DFT results

MgZnGeS4 (space group I-4); HSE06 hybrid DFT; theoretical E_gap: 3.53 eV
Hf5ScN5 (space group C2/m); HSE06 hybrid DFT; theoretical E_gap: 0.00 eV
La32AsN31 (space group Pm-3m); r2SCAN meta-GGA; theoretical E_gap: 0.25 eV
Gd4O4Se3 (space group Amm2); HSE06 hybrid DFT; theoretical E_gap: 2.06 eV; vs experimental value: Gd4O4Se3 (C2/m): band gap = 1.46 eV (powder, diffuse reflectance)
SnIn5Sb3Te (space group P1), start: HSE06; GW (G₀W₀@HSE06); theoretical E_gap: 0.27 eV
Zr4CN3 (space group Cmmm); r2SCAN meta-GGA; theoretical E_gap: 0.00 eV
SnHgCu2SeS3 (space group Cm); HSE06+D3; theoretical E_gap: 0.78 eV
CdCN2 (space group R-3m); HSE06 hybrid DFT; theoretical E_gap: 3.65 eV
Sb2Te2S (space group R-3m); HSE06 hybrid DFT; theoretical E_gap: 0.47 eV
ZrIn8Bi8Sr7Ba8O48 (space group P1); B3LYP; theoretical E_gap: 1.14 eV
Zn15MgGe16As8P24 (space group P1); r2SCANh; theoretical E_gap: 1.87 eV
Pr5Ge3O13 (space group P63/m); HSE06 hybrid DFT (remark: 4f levels left out); theoretical E_gap: 0.00 eV
M-type hexaferrite Fe12LaO19; r2SCAN+U; theoretical E_gap: 0.53 eV
FeBe15O16 (space group Cm); HSE06 hybrid DFT; theoretical E_gap: 3.88 eV
SnMg3Cs2P4 (space group Ibam); HSE06 hybrid DFT; theoretical E_gap: 2.19 eV
Sn2MnO6 (space group P42/mnm); HSE06 hybrid DFT; theoretical E_gap: 2.48 eV
huntite CaMg3C4O12; HSE06 hybrid DFT; theoretical E_gap: 7.03 eV
Ti4YN4 (space group I4/m); r2SCAN meta-GGA; theoretical E_gap: 0.00 eV
NbZrO4F (space group P2221); HSEsol; theoretical E_gap: 4.75 eV
K4TeO5 (space group I4); HSE06 hybrid DFT; theoretical E_gap: 3.48 eV
GaLiSi2O6 clinopyroxene (space group C2/c); HSE06 hybrid DFT; theoretical E_gap: 6.48 eV
RhSi15C16 (space group Cm); HSE06 hybrid DFT; theoretical E_gap: 0.96 eV
Cu4S3I (space group Pmn21); HSE06 hybrid DFT; theoretical E_gap: 0.00 eV
Sn3GeO5 (space group P21); HSE06 hybrid DFT; theoretical E_gap: 2.32 eV
GaZnAsS (space group Pmn21); DD-RSH-CAM with spin-orbit coupling; theoretical E_gap: 2.18 eV
Ga4Cu3AgTe8 (space group P1); HSE06 hybrid DFT; theoretical E_gap: 1.32 eV
InMg2AgS4 (space group Cm); DD-RSH-CAM with spin-orbit coupling; theoretical E_gap: 2.51 eV
cubic SrF2 (space group Fm-3m); HSE06 hybrid DFT; theoretical E_gap: 9.02 eV
TmAgTe2 (space group P-421m); HSE06 hybrid DFT (remark: 4f levels left out); theoretical E_gap: 1.42 eV
Ca3Si2P4 (space group P21/c); HSE06 hybrid DFT; theoretical E_gap: 1.53 eV
LaKSiS4 (space group P21); r2SCAN meta-GGA; theoretical E_gap: 3.20 eV
GaZr4C2 (space group Cmcm); r2SCAN+rVV10; theoretical E_gap: 0.00 eV